GFN1-xTB (tight binding) gives zinc-blende boron phosphide (space group F-43m) a bulk modulus of 163 GPa. In the lab, it shows a bulk modulus of 173 GPa (zinc blende, elastic measurements).
PET-OMat-S (machine-learned potential) gives wurtzite cadmium selenide a bulk modulus of 45 GPa. As measured, CdSe (P63mc) has a bulk modulus of 53 GPa (wurtzite).